Simulation summary

With r²SCAN+rVV10, we obtain for monoclinic RbPbAsO₄ in P2₁/m an atomic volume of 17.7 A^3/atom. With r2SCAN meta-GGA, we obtain for orthorhombic ordered Ge₀.₂₅Si₀.₇₅O₂ in Immm an atomic volume of 8.2 A^3/atom. With HSE06 hybrid DFT, we obtain for orthorhombic SrLaAlO₄ in Cmcm an atomic volume of 12.6 A^3/atom. With r2SCAN meta-GGA, we obtain for NaCl-type LaO an atomic volume of 17.1 A^3/atom. With r²SCAN+rVV10, we obtain for tetragonal Y₂SiTe in I4₁/amd an atomic volume of 27.2 A^3/atom. Calculations on orthorhombic Cs₂PdAs₂ in Cmcm with r²SCAN+rVV10 yield an atomic volume of 33.1 A^3/atom. Calculations on rhombohedral LiMg₃Cu₈ in R3m with r2SCAN meta-GGA yield an atomic volume of 13.9 A^3/atom. Calculations on rhombohedral LuZnGaO₄ in R3m with r²SCANh yield an atomic volume of 11.9 A^3/atom. With r2SCAN meta-GGA, we obtain for cryolite-type Na₃InF₆ an atomic volume of 13.3 A^3/atom. Calculations on orthorhombic Mg₃NiRh₂ in Cmmm with DFT (PBEsol) yield an atomic volume of 14.3 A^3/atom. With r²SCAN+U, we obtain for LiVF3 in R3c an atomic volume of 10.9 A^3/atom. With r2SCAN meta-GGA, we obtain for cubic TiMo in Pm3̄m (treated as non-magnetic) an atomic volume of 15.7 A^3/atom. Calculations on MgCoZr(PO4)3 in R3c with r²SCAN+U yield an atomic volume of 12.6 A^3/atom. Calculations on hexagonal PrPtAl in P6̄2m with r2SCAN meta-GGA yield an atomic volume of 21.3 A^3/atom. Calculations on rhombohedral Sb₂S₃ in R3̄m with rev-vdW-DF2 yield an atomic volume of 24.4 A^3/atom. Experimentally, Sb2S3 (Pnma) has a volume of 24.22 Å³/atom (128 K, diffraction). With r2SCAN meta-GGA, we obtain for ZnMnFe4O8 in F-43m an atomic volume of 10.8 A^3/atom. With r2SCAN meta-GGA, we obtain for cubic Y2O3 in Ia-3 an atomic volume of 14.9 A^3/atom. Experiment gives it a volume of 14.81 Å³/atom (diffraction). With r2SCAN meta-GGA, we obtain for orthorhombic CdIn₂GeN₄ in Pmn2₁ an atomic volume of 14.4 A^3/atom. Calculations on hexagonal BaAu₃Bi₃ in P6₃/m with r2SCAN meta-GGA yield an atomic volume of 28.7 A^3/atom. Calculations on cubic Hf₃Ni₃Sb₄ in I4̄3d with HSE06 hybrid DFT yield an atomic volume of 18.4 A^3/atom. With r²SCAN+rVV10, we obtain for AgCd2InS4 in Pmn21 an atomic volume of 24.7 A^3/atom. Calculations on rhombohedral Tb₇MnBr₁₂ in R3̄ with r2SCAN meta-GGA yield an atomic volume of 32.0 A^3/atom. Calculations on tetragonal BaPd₂Cd₉ in I4₁/amd with r2SCAN meta-GGA yield an atomic volume of 22.1 A^3/atom. With r²SCANh, we obtain for trigonal Ba₃Ga₃NbSi₂O₁₄ in P321 an atomic volume of 14.2 A^3/atom. Calculations on cubic Ba₂GdRuO₆ in Fm3̄m with r2SCAN meta-GGA yield an atomic volume of 14.8 A^3/atom. With HSE06 hybrid DFT, we obtain for triclinic Ag₄Mo₅O₁₇ in P1̄ an atomic volume of 15.0 A^3/atom. Calculations on LiPd3In4 in R-3m with r2SCAN meta-GGA yield an atomic volume of 17.6 A^3/atom. Calculations on rhombohedral Fe₅Ga₂Si in R3̄m with DFT (PBEsol) yield an atomic volume of 11.0 A^3/atom. With r2SCAN meta-GGA, we obtain for tetragonal Y₄InSe₃ in I4/mmm an atomic volume of 25.6 A^3/atom. Calculations on tetragonal Ti₅NbMn₄ in P4/mmm with r2SCAN meta-GGA yield an atomic volume of 14.4 A^3/atom. Calculations on KGdMo2O8 in P-1 with r²SCAN+U yield an atomic volume of 14.4 A^3/atom. Experimentally, KGdMo2O8 (Pbcn) has a volume of 15.51 Å³/atom (293 K, diffraction). With r2SCAN meta-GGA, we obtain for Cu2WO5 in C2/m an atomic volume of 13.4 A^3/atom.